Formula  Symmetry  System  Method  Remark  Net magnetic moment [μB/atom]  measured
CaFeO₆Si₂  C2/c  -  WC  -  0.40  -
Fe2NiB3  Cmcm  -  DFT (LDA)  -  0.24  -
Cl₆NiTi  R3  +3% equibiaxial strain in (0001)  revPBE  -  0.25  -
CuRh  Pmma  under uniaxial strain of -1.2% in the [010] direction  DFT-PBEsol  -  0.34  -
CaO₂RuSe  P4/mmm  -  DFT-r2SCAN  doubtful  0.17  -
CN₃VZr₃  Amm2  -  DFT-PBEsol  -  0.06  -
FeMnO₆P₂  -  two-dimensional crystal  DFT-HSE06  -  0.90  -
BCo₂LaP  Cmcm  -  DFT-PBE  -  0.00  -
FeMnPd₂  I-4m2  -  DFT-PBE  not the ground state  1.89  -
FePt2Cu  P4/mmm  -  WC  not the ground state  0.98  -
CrNaSe₂  R-3m  +3% equibiaxial strain in (0001), other strain components zero  DFT (LDA)  -  0.75  unstrained CrNaSe2 (R-3m): saturation moment per atom = 0.75 μB (single crystal, in a saturating field, 2 K, SQUID magnetometry)
FeNi2  Fd-3m  -  DFT-PBEsol  -  1.38  FeNi2 (alloy, Fm-3m): saturation moment per atom = 1.444 μB (2 K, SQUID)
CrCl3  -  sheet  RPBE  -  0.75  -
FeS₂Se₂Zr₂  Cm  -1% equibiaxial strain in (001)  DFT (LDA)  -  0.29  -
MnMoN  I-4m2  -  DFT-r2SCAN  doubtful  0.74  -
rutile-type F₂V  -  +1% equibiaxial strain in (001)  PBE+U  -  1.00  -
CrNiB8  C2/m  -  DFT (LDA)  -  0.00  -
MnNi  Amm2  at a pressure of 15 GPa  rev-vdW-DF2  -  0.00  -
alpha-FeSO4  Cmcm  spins ferromagnetic  revPBE  -  0.67  -
CoMgY₄  F-43m  -  DFT-PBE  -  0.00  -
BiMnSe₃  C2/m  -  DFT-r2SCAN  -  0.00  -
CoCuMg₁₄O₁₆  P4/mmm  -  DFT-PBEsol  -  0.09  -
MnTe  Cmc2₁  ε = +1.5% along [010], all other strain components zero  DFT-PBEsol  -  0.00  -
CrMgO₃  Pm-3m  -  DFT-PBE  -  0.40  -